Calculated properties

Compound; Symmetry; Case; Theory; Remark; Result; lab value
Sn₄S₃Se; R-3m, #166; same cell size and shape as Ge₄S₃Se; PBEsol; -; "nearest-neighbor distance averaged over all atoms 2.685 Å; average distance from the Sn site to its 6 nearest neighbors 2.698 Å"; -
Fe3CoB4; C222; -; PET-OMat-S (machine-learned potential); -; volume 7.9 Å³/atom; -
HfZrN₂; P4/mmm, #123; (001) biaxial strain, ε = +0.8%; r²SCAN; without LO-TO splitting; ω_max(Γ) 524 cm-1; -
cubic perovskite SrZrO₃; -; -; LAK; -; "νH 0.256; vL (polycrystal) 7.488 km s⁻¹; transverse sound velocity vt of the polycrystalline aggregate 4.291 km s⁻¹; Debye temperature (elastic) 581.2 K"; SrZrO3 (Pnma): Poisson's ratio 0.25
anti-NiAs-type NbN; -; -; PBEsol; -; "density of electronic states g(E) within roughly 0.2 eV on either side of the Fermi level 0.199 states/eV per atom; Fermi velocity averaged over the Fermi surface 4.786 10⁵ m/s"; -
GeCSi₁₀; Cm, #8; +3.38% shear, axes [010] and [001]; r²SCAN; -; softest optical mode frequency at q = 0 (negative if unstable) 111.2 cm-1; -
CuRuMoNi; F-43m, #216; -; PET-OMat-S (machine-learned potential); -; softest optical mode frequency at q = 0 (negative if unstable) 166.9 cm-1; -
Cu₃PAs; Pmm2, #25; -; PET-MAD-S 1.6 (machine-learned potential); without LO-TO splitting; ω_max(Γ) 364 cm-1; -
WSTe; R3m, #160; +0.75% shear, axes [0001] and [1-100]; PBE+D3(BJ); -; theoretical energy gap 0.53 eV; -
ScGaGeO; R-3m, #166; same cell size and shape as ScAlGeO; LAK; -; density of electronic states g(E) within roughly 0.2 eV on either side of the Fermi level 0.095 states/eV per atom; -
WO₃; P-42₁m, #113; -; HSE06@PBE; -; theoretical energy gap 2.77 eV; WO3 (P21/c): band gap 2.6 eV (n-type)
Li₂HfO₃; C2/m, #12; (001) biaxial strain, ε = +1%; PBEsol; -; "energy relative to the unstrained structure 2.149 meV per atom; average in-plane stress (tensile positive) 3.180 GPa"; -
Sb2GaP2As; Imm2; -; PBE; -; volume 27.2 Å³/atom; -
ZrSnS₂Se₂; Cm, #8; (100) biaxial strain, ε = -2.4%; r2SCAN+D3(BJ); -; "largest Se–ligand distance in the first coordination shell 2.732 Å; (100) out-of-plane strain 1.591 %"; -
Cs2RbAsBr6; Fm-3m; +0.5% biaxial strain in the (001) plane; r²SCAN; -; "density 3.708 g/cc; nearest-neighbor distance averaged over all atoms 3.006 Å; shortest center-to-vertex distance in the Br coordination polyhedron 2.643 Å; largest Br–ligand distance in the first coordination shell 2.652 Å; (001) out-of-plane strain -0.094 %"; -
Cu₂InAlO₄; C2/m, #12; under uniaxial strain of -0.8% in the [010] direction; PET-MAD-S 1.6 (machine-learned potential); -; "energy relative to the unstrained structure 0.469 meV per atom; σ_uniaxial (tensile > 0) -1.555 GPa"; -
SrCdPF; P4/nmm, #129; -; B3LYP; -; theoretical Eg (direct) 2.514 eV; -
In4B2N3P3; P3m1; -; LDA; -; density of electronic states g(E) within roughly 0.4 eV on either side of the Fermi level 0.195 states/eV per atom; -
KSrAu₂Al₂; Cm, #8; -; PET-OMat-S (machine-learned potential); without LO-TO splitting; ω_max(Γ) 253 cm-1; -
TaWCo₄; F-43m, #216; -; MACE-MPA-0 (machine-learned potential); -; E_form -0.09 eV per atom; -
NaBiS2; I41/amd; -; HSE06; -; theoretical energy gap 1.26 eV; NaBiS2 (alloy, Fm-3m): band gap 1.4 eV (nanostructure, optical absorption)
SnPtSe₄; P3m1, #156; -; PBE+rVV10L; -; volume 24.4 Å³/atom; -
Sr₃HfTi₂O₉; P-3m1, #164; -; PBEsol; -; "elastic tensor component C33 306.4 GPa; elastic tensor component C44 119.0 GPa; νH 0.247; vL (polycrystal) 7.332 km s⁻¹; transverse sound velocity vt of the polycrystalline aggregate 4.250 km s⁻¹; Debye temperature (elastic) 606.0 K"; -
GeSi₂O₆; C222, #21; under uniaxial strain of -0.8% in the [100] direction; rigid-ion Morse (force field); -; "energy relative to the unstrained structure 0.358 meV per atom; σ_uniaxial (tensile > 0) -0.969 GPa"; -
KRbVF₆; F-43m, #216; -; SCAN; -; magnetic moment per atom 0.11 μB per atom; -
CaNdMn2O6; Pmn21; -; PBE+U; -; "lattice parameter a 7.653 Å; lattice constant b 5.537 Å; lattice parameter c 5.436 Å"; -
Ba₃Ti₂SnO₉; Cmmm, #65; -; r²SCAN; -; largest Ba–ligand distance in the first coordination shell 2.904 Å; -
Cd2SeTe; R3m; -; r²SCAN; -; theoretical Eg (direct) 0.554 eV; -
PtAu; P4/mmm, #123; (110) biaxial strain, ε = +0.5%; PBEsol; -; volume 16.0 Å³/atom; -
NbW₂ReS₈; Pmm2, #25; (010) biaxial strain, ε = -2.4%; r2SCAN+D3(BJ); -; "lattice parameter a 3.158 Å; lattice constant b 12.05 Å; lattice parameter c 5.421 Å; density 7.274 g/cc; nearest-neighbor distance averaged over all atoms 2.391 Å; shortest center-to-vertex distance in the W coordination polyhedron 2.391 Å"; -
Ge3Si11; R3m; -; Tersoff (force field); -; "elastic tensor component C44 47.07 GPa; νH 0.259; Vickers hardness HV from an empirical formula 8.032 GPa; vL (polycrystal) 7.335 km s⁻¹; transverse sound velocity vt of the polycrystalline aggregate 4.183 km s⁻¹; Debye temperature (elastic) 505.3 K"; -
CdAg; Pm-3m, #221; -; LDA; -; density of electronic states g(E) within roughly 0.2 eV on either side of the Fermi level 0.242 states/eV per atom; -